Simulation summary

When the (11-20) hexagonal InAu₂Bi surface (space group P-6m2, no. 187) (4.4 Å thick) is calculated with DFT (PBEsol), the work function is 4.2 eV.

When a (10-10)-oriented slab of NiZnSn₂ (thickness ≈ 7 Å) is calculated with MS2, the density of states within about 0.2 eV of the Fermi level is 0.563 states/eV per atom.

In experiments on Mo (Im-3m), the bulk modulus is 273 GPa (bcc). When body-centered cubic Mo is calculated with EAM (force field), the bulk modulus is 261 GPa.

Experimentally, CeO2 (Fm-3m) has a mean surface energy of 0.86 J/m² (surface enthalpy, hydrated surface, averaged over facets, calorimetry on nanoparticles). When the (111) surface plane of ceria (CeO₂) (space group Fm-3m, no. 225) (6.3 Å thick) is calculated with DFT (PBE), the surface energy is 0.7 J/m².

We ran EAM (force field) on orthorhombic Au₄Ag (space group Immm, no. 71) and found that its volume is 17 Å³ per atom.

When a 2D form of trigonal TiPBr (space group P3m1, no. 156) (3 layers thick) is calculated with r2SCAN+D3(BJ), the cleavage energy is 0.4 J/m².

When the (0001) hexagonal MoFe₃ surface (space group P6₃/mmc, no. 194) (8.1 Å thick) is calculated with DFT (PBEsol), the work function is 5.2 eV.

When cubic KRb₃Cd₄Cl₁₂ (space group Im-3m, no. 229) is calculated with MACE-MPA-0 (machine-learned potential), the highest zone-centre vibration of the computed cell is 267.7 cm⁻¹.

We ran DFT (LDA) on the (100) surface of TaNbO5 (space group Pmn21) (7.6 Å film) and found that its surface energy is 0.8 J/m².

When the (100) orthorhombic GeSi₃ surface (space group Pmn2₁, no. 31) (H-capped slab of thickness 11.6 Å) is calculated with HSE06@PBE, the ionization energy is 4.9 eV.

When the (001) monoclinic CrF₂ surface (space group P2₁/c, no. 14) (11.8 Å thick) is calculated with DFT (r2SCAN) (remark: doubtful: it includes the strain energy of another functional's geometry), the surface energy is 1.1 J/m².

We ran DFT (PBEsol) on a neutral N interstitial in HfTiN2 (space group P4/mmm) (32-atom cell) and found that its largest shift of a host atom is 0.672 Å.

We ran DFT (PBE) on the (010) monoclinic Pb₃Sn₂S₅ surface (space group C2/m, no. 12) (4.2 Å thick) and found that its surface energy is 0.1 J/m².

When tetragonal Fe₂Co₃Ag₃ (space group P4mm, no. 99) is calculated with PET-OMat-S (machine-learned potential), the formation energy is 0.2 eV per atom.

We ran rev-vdW-DF2 on a neutral Se vacancy (next to 3 Mo) in WMoSe2Te2 (space group P3m1) (24-atom cell, from the pure elements) and found that its formation energy is 3.3 eV.

We ran DFT (PBEsol) on hexagonal CoAg (space group P-6m2, no. 187) and found that its lattice constant a is 2.665 Å, its lattice constant c is 4.481 Å, its density is 10.05 g/cm³, its mean distance to the nearest neighbour is 2.665 Å and its shortest distance between two atoms is 2.665 Å.

When orthorhombic WMo (space group Pmm2, no. 25) is calculated with rev-vdW-DF2, the density of states within about 0.4 eV of the Fermi level is 0.552 states/eV per atom.

We ran HSE06@PBE on rhombohedral YAlO₃ (space group R32, no. 155) and found that its computed widest gap near the Fermi level is 5.902 eV and its computed gap between filled and empty levels is 5.902 eV.

Experiment gives bulk Sr2MgWO6 (I4/m) an optical gap of 3.6 eV (onset of absorption, approximate). We ran DFT (PBE) on the (100) double perovskite Sr₂MgWO₆ surface (space group I4/m, no. 87) (11.1 Å thick) and found that its computed band gap is 1.9 eV.

We ran HSEsol on a (110)-oriented slab of ScAlN₂ (~8 Å thick ({100} of the parent cubic lattice)) and found that its computed smallest direct gap is 2.512 eV.

When trigonal Ga₆As₂PSb₃ (space group P31m, no. 157) is calculated with PET-OMat-S (machine-learned potential), the bulk modulus is 51 GPa.

We ran DFT (LDA) on Y2TaNbO8 (space group P1) and found that its electron effective mass is 1.41 electron masses.

When Va_Zr⁰ (next to 6 N) in monoclinic Zr₅CN₄ (space group C2/m, no. 12) (30-atom supercell) is calculated with DFT (PBEsol), the density of states within about 0.4 eV of the Fermi level is 0.239 states/eV per atom.

We ran DFT (PBEsol) on the (010) orthorhombic HfSiO₄ surface (space group Cmmm, no. 65) (6.5 Å thick) and found that its ionization energy is 7.3 eV.

We ran DFT (PBEsol) on orthorhombic AlGa₃As₂P₂ (space group Cmm2, no. 35) and found that its mean distance from As to its 4 nearest neighbours is 2.435 Å.

We ran DFT (PBEsol) on the (10-10) dhcp K surface (16.3 Å thick) and found that its density of states within about 0.2 eV of the Fermi level is 0.813 states/eV per atom.

We ran DFT (r2SCAN) on orthorhombic IrPd₂Ni₃Si₃ (space group Amm2, no. 38) and found that its formation energy is -0.6 eV per atom.

Measurements on WSSe (P3m1) find an optical gap of 1.9 eV (film, 1 layer, 0 K, photoluminescence). We ran PBE0@PBE on a 2D form of 2H-WSSe (3 layers thick) and found that its computed band gap is 1.5 eV.

We ran DFT (PBE) on the (101) surface of TeO2 (space group P43212) (8.1 Å film) and found that its ionization energy is 6.0 eV.

We ran DFT (PBEsol) on Va_Zr⁰ in monoclinic Hf₃ZrC₂N₂ (space group Pm, no. 6) (32-atom supercell) and found that its density of states within about 0.4 eV of the Fermi level is 0.176 states/eV per atom.

We ran DFT (r2SCAN) on the (110) tetragonal Ta₂V₃CN₄ surface (space group I4/mmm, no. 139) (8.4 Å thick) and found that its density of states within about 0.2 eV of the Fermi level is 0.558 states/eV per atom.

We ran DFT (PBE) on the (11-20) rhombohedral In₂PSb surface (space group R3m, no. 160) (4.4 Å thick) and found that its surface energy is 0.3 J/m².